First-principles data

| crystal | symmetry | case | method | remark | average volume per atom [Å³/atom] | experiment |
|---|---|---|---|---|---|---|
| FeMnSe2 | No. 164 | -0.8% uniaxial deformation along [0001] | PBE | - | 16.6 | - |
| B3As2Sb | No. 8 | - | PET-MAD-S 1.6 (machine-learned potential) | - | 15.1 | - |
| CuPt-ordered In2AsSb | No. 160 | -1.5% biaxial strain parallel to (10-10) | CHGNet 0.3.0 (machine-learned potential) | - | 32.6 | - |
| Ni3Al (trinickel aluminide) | No. 225 | at 6 gigapascals | LAK | - | 11.1 | - |
| CdPbS2 | No. 166 | - | SevenNet-l3i5 (machine-learned potential) | - | 23.8 | - |
| Al3PtRu4Ti2 | No. 160 | - | LDA | - | 13.5 | - |
| WO3 (tungstia) | No. 221 | -0.5% biaxial strain parallel to (001) | PET-OMat-S (machine-learned potential) | - | 14.2 | unstrained WO3 (P21/c): volume = 13.22 Å³/atom (diffraction) |
| Cd2SeTe | No. 166 | +2.4% biaxial strain parallel to (0001) | PBEsol | - | 25.2 | - |
| YFe3 | R-3m | -2.4% biaxial strain in the (0001) plane | r2SCAN | - | 15.2 | - |
| β-silicon(IV) bromide | - | at 0.5 gigapascals | r2SCAN+D3(BJ) | - | 31.6 | SiBr4 (P21/c) at ambient pressure: volume = 33.91 Å³/atom (147 K, diffraction) |
| InScYN3 | No. 107 | - | MACE-MPA-0 (machine-learned potential) | - | 13.2 | - |
| Sb2OSe2 | No. 129 | - | PBE+D3(BJ) | - | 21.8 | - |
| AlInSc2N4 | No. 123 | - | PBEsol | - | 11.0 | - |
| TaSnPtS6 | P3m1 | - | rev-vdW-DF2 | - | 20.4 | - |
| Ni4CoSi10 | No. 166 | - | LDA | - | 12.5 | - |
| Si2SnGe | No. 157 | -1% biaxial strain parallel to (0001) | GFN1-xTB (tight binding) | - | 24.5 | - |
| ZnSnO3 (zinc tin trioxide) | No. 160 | -1.2% biaxial strain parallel to (0001) | LDA | - | 11.3 | - |
| Al4PAs2Sb | No. 25 | - | PBEsol | - | 23.7 | - |
| TiO2 (titanium(IV) oxide) | No. 180 | - | PBEsol | - | 19.7 | TiO2 (P42/mnm): volume = 10.39 Å³/atom (300 K, diffraction) |
| Ni4Co4Si3Ge | No. 6 | -1% uniaxial deformation along [010] | PET-OMat-S (machine-learned potential) | - | 11.0 | - |
| NaMnF3 | Pm-3m | - | MACE-MPA-0 (machine-learned potential) | not the ground state | 14.9 | NaMnF3 (Pnma): volume = 12.76 Å³/atom (diffraction) |
| Rb5Au3 | P3m1 | - | PBE | doubtful | 57.7 | - |
| TaNbP2 | Imm2 | -1.2% biaxial strain in the (010) plane | r2SCAN | - | 15.6 | - |
| Al2Ga2ScN5 | No. 160 | - | PBE | - | 11.9 | - |
| Ru2RhNi | P2/m | at 5 GPa | PBEsol | - | 12.6 | - |
| GeBi2S2Te2 | I-4m2 | - | PBEsol | - | 27.2 | - |
| chalcopyrite copper aluminium ditelluride | - | - | PBEsol | - | 26.9 | - |
| Ti2CaPbO6 | No. 123 | - | SevenNet-l3i5 (machine-learned potential) | - | 12.1 | - |
| VNb3Ta2N6 | No. 156 | P3m1 ordering, 10% unlike pairs | PBEsol | - | 10.3 | - |
| MnZnF4 | No. 123 | - | CHGNet 0.3.0 (machine-learned potential) | - | 11.5 | - |
| La2ZnTiO6 (lanthanum zinc titanate) | No. 225 | - | SevenNet-0 (machine-learned potential) | - | 12.5 | La2ZnTiO6 (P21/c): volume = 12.33 Å³/atom (diffraction) |
| 3C-carborundum | No. 216 | at 7.5 gigapascals | PBE | - | 10.2 | SiC (F-43m) at ambient pressure: volume = 10.35 Å³/atom (diffraction) |